First-principles data

## orthorhombic ordered Hf<sub>0.5</sub>Zr<sub>0.5</sub>O<sub>2</sub> (Pmmn), (001) biaxial strain, ε = +0.75%
DFT-PBEsol results
atomic volume: 11 Å³/atom

## rock-salt NaCl (Fm-3m)
r2SCAN+D3(BJ) results
atomic volume: 21 Å³/atom
lab value: volume 22.19 Å³/atom (diffraction)

## hexagonal ordered Si<sub>0.5</sub>Ge<sub>0.5</sub> (P6<sub>3</sub>/mmc)
DFT-r2SCAN results
atomic volume: 18 Å³/atom

## Sn2SSe3 (P-3m1), +2% uniaxial strain along [1-100]
MACE-MPA-0+D3(BJ) (machine-learned potential) results
atomic volume: 25 Å³/atom

## orthorhombic ordered In<sub>0.4</sub>Al<sub>0.6</sub>P (Imm2), (100) biaxial strain, ε = +2%
GFN1-xTB (tight binding) results
atomic volume: 24 Å³/atom

## half-Heusler LiMgBi
revPBE results
atomic volume: 27 Å³/atom

## trigonal In<sub>2</sub>AlGaSSe<sub>3</sub> (P3m1)
PET-MAD-S 1.6+D3(BJ) (machine-learned potential) results
atomic volume: 26 Å³/atom

## monoclinic ordered Si<sub>0.25</sub>Ge<sub>0.75</sub> (C2/m)
DFT-PBE results
atomic volume: 23 Å³/atom

## cubic AuPdGa<sub>2</sub> (Fm-3m)
MACE-MPA-0 (machine-learned potential) results
atomic volume: 16 Å³/atom

## orthorhombic SrYIr<sub>4</sub>C<sub>4</sub> (F222)
DFT-PBEsol results
atomic volume: 14 Å³/atom

## fcc Fe (Fm-3m)
DFT-PBE results
remark: not the ground state
atomic volume: 11 Å³/atom
lab value: volume 11.89 Å³/atom (diffraction)

## trigonal ReMoWSe<sub>9</sub> (P3m1)
rSCAN results
atomic volume: 31 Å³/atom